In experiments on unstrained SiC (P63mc), the volume is 10.34 Å³/atom (diffraction). PET-OMAD-S (machine-learned potential) predicts that 2H-SiC (P63mc) (-0.8% biaxial strain in the (10-10) plane) has an average volume per atom of 10.2 Å³/atom.

When unstrained Te (trigonal, P3121) is measured, the highest zone-centre phonon is 140 cm⁻¹ (300 K, Raman scattering). PET-MAD-S 1.6 (machine-learned potential) predicts that trigonal Te (P3221) (+1.2% uniaxial strain along [0001]) (remark: without LO-TO splitting) has a highest-frequency Γ mode without LO–TO splitting of 136 cm⁻¹.

PET-MAD-S 1.6 (machine-learned potential) predicts that CuNb (Cmcm) (remark: without LO-TO splitting) has a highest-frequency Γ mode without LO–TO splitting of 261 cm⁻¹.

PET-OMat-S (machine-learned potential) predicts that cubic perovskite CsSnF$_3$ has a K$_0$ of 41 GPa.

Measurements on MoS2 (P63/mmc) find an electron mass of 0.85 m_e (approximate, electron-doped surface layer, density of order 1e13 cm-2, ARPES). vdW-DF-cx gives rhombohedral MoS$_2$ (shear strain of +2.25% between the [0001] and [11-20] directions) (remark: doubtful: the result may have an error that comes from the set-up or the analysis) an effective mass of electrons of 0.62 mₑ.

MACE-MPA-0 (machine-learned potential) predicts that Ni$_4$Ag$_3$In$_3$ (P2/m) (remark: without LO-TO splitting) has a highest-frequency Γ mode without LO–TO splitting of 208 cm⁻¹.

PET-MAD-S 1.6 (machine-learned potential) predicts that Pt$_5$InPb (P4/mmm) has an average volume per atom of 18.1 Å³/atom.

PBEsol gives KTlI$_2$ (P-3m1) a static ε$_r$ of 9.8.

Experiment gives HfO2 (P21/c) a volume of 11.53 Å³/atom (diffraction). PET-OMAD-S (machine-learned potential) predicts that baddeleyite-type HfO$_2$ has an average volume per atom of 11.3 Å³/atom.

Experiment gives Si3N4 (γ, spinel, Fd-3m) a band gap of 5.05 eV. PBE0@PBE gives β-Si$_3$N$_4$ a calculated lowest direct bandgap of 6.674 eV.

PBE0@PBE predicts that a two-dimensional structure of PtPdS$_4$ (biaxially strained in plane by +1.5%) has a conduction band minimum below the vacuum level of 4.78 eV.

HSE06 predicts that ordered HgCaAs$_{0.5}$Sb$_{0.5}$ (P4mm) has a calculated E$_{gap}$ of 0.00 eV.

SCAN predicts that Zn$_3$S$_2$Se (Cm) has an orientationally averaged effective hole mass (harmonic average) of 0.432 mₑ.

optB88-vdW gives PbCd$_3$Se$_4$ (R3m) an orientationally averaged effective hole mass (harmonic average) of 0.783 mₑ.

LDA gives MoReC$_2$S$_2$ (P2/m) an average volume per atom of 13.7 Å³/atom.

PBEsol predicts that a sheet of SnGeTe2 (+4% biaxial strain in its plane) has a lowest zone-center optical phonon frequency (negative if imaginary) of 45.96 cm⁻¹.